According to PBEsol, BaPbTi2O6 (P4mm) has a volume of 12.5 Å³/atom. According to PET-MAD-S 1.6 (machine-learned potential), Si8GeC3 (No. 6) (remark: doubtful: the cell and its end members may not have kept one structure) has an energy of mixing from Si2C and Si2Ge in the Pm structure of -33.00 meV/atom. According to AM05, IrCoSi2 (P21) (remark: doubtful: it includes the strain energy of another functional's geometry) has a formation energy of -0.70 eV/atom. According to LDA, neutral V_Te (next to 3 Ge) in a sheet of GeSb2SeTe3 (28-atom supercell) has a height between the outermost atoms of 10.68 Å, a mean outward shift of the defect site's first shell of neighbours of 0.239 Å and a largest shift of a host atom of 0.244 Å. At the PBE level, InAlO3 (Cc) shows a shortest distance between two atoms of 1.762 Å. At the PBEsol level, Ta2NbC3 (No. 71) shows a lattice constant a of 3.140 Å, a lattice constant b of 4.445 Å, a lattice constant c of 9.429 Å, a density of 12.39 g/cm³, a mean distance to the nearest neighbour of 2.215 Å and a shortest distance between two atoms of 2.212 Å. At the PBE level, Al_Si in 3C-carborundum (No. 216) (site fraction 1/27) shows a lattice constant a of 4.395 Å, a mean distance from the doped site to its 4 nearest neighbours of 1.988 Å and a change in volume per atom of 0.610 %. According to PBE, a (10-10) slab of hexagonal rhenium diboride (10.1 Å thick layer) has a surface energy of 3.20 J/m2. According to PBE, parascandolaite (potassium trifluoromagnesate) has a static dielectric constant of 6.9. In experiments on KMgF3 (Pm-3m), the static permittivity is 5.39 (single crystal, infrared reflectivity at room temperature). At the r2SCAN level, a (100) slab of Nb3MoCN2 (No. 107) (6.5 Å thick layer) shows a mean distance to the nearest neighbour of 2.094 Å, a distance between the film's outermost nuclei of 4.811 Å and a shortest distance between two atoms of 2.026 Å. According to HSE06@PBE, the (100) surface of RbGeCl3 (P21/m) (10.9 Å film) has a calculated smallest direct gap of 4.768 eV. As measured, bulk RbGeCl3 (P21/m) has an optical gap of 3.9 eV (powder, UV-visible absorption edge). According to PBEsol, BaPbNb2O6 (No. 123) has a volume of 13.3 Å³/atom. According to LDA, Sb_Zn in defect chalcopyrite zinc gallium sulfide (site fraction 1/5) (remark: doubtful: it includes the strain energy of another functional's geometry) has a substitution energy of 3.70 eV. At the PBEsol level, a (110) slab of CsCl-type LiPb (12.4 Å thick layer) shows a work function of 3.73 eV. At the SevenNet-0+D3(BJ) (machine-learned potential) level, a (10-11) slab of ilmenite-type lithium metaniobate (17.3 Å thick layer) shows a surface energy of 0.97 J/m2. At the LDA level, Zr2O2STe (No. 4) shows a volume of 16.4 Å³/atom. At the r2SCAN level, a (100) slab of D023 zirconium trialuminide (8.0 Å thick layer) shows a work function of 4.33 eV. As measured, ZrAl3 (phase not stated) has a work function of 3.31 eV (1400 K, approximate). According to vdW-DF-cx, the (100) surface of monoclinic AlNbO4 (C2/m) (5.8 Å film) has an electron affinity of 3.95 eV. According to PBE+D3(BJ), a sheet of WMoSe4 (Pmma) (1 layer) has a cleavage energy of 0.57 J/m2. At the PBEsol level, Si2CGe (No. 156) shows a volume of 15.2 Å³/atom. According to PBE, neutral V_In (site 2 of 2) in InGaAlN3 (No. 156) (relative to the pure elements, supercell of 36 atoms) has a formation energy of 5.36 eV. At the PBEsol level, CoZnTe2 (No. 164) shows a volume of 19.6 Å³/atom. At the r²SCAN+rVV10 level, a (11-20) slab of MgZnTe2 (No. 156) (6.7 Å thick layer) shows an electron affinity of 3.23 eV. At the PBE level, Zn_Cu in fcc copper (site fraction 1/27) (remark: doubtful: the k-mesh, or the interpolation on it, may be too coarse) shows a density of states within about 0.4 eV of the Fermi level of 0.323 states/eV per atom.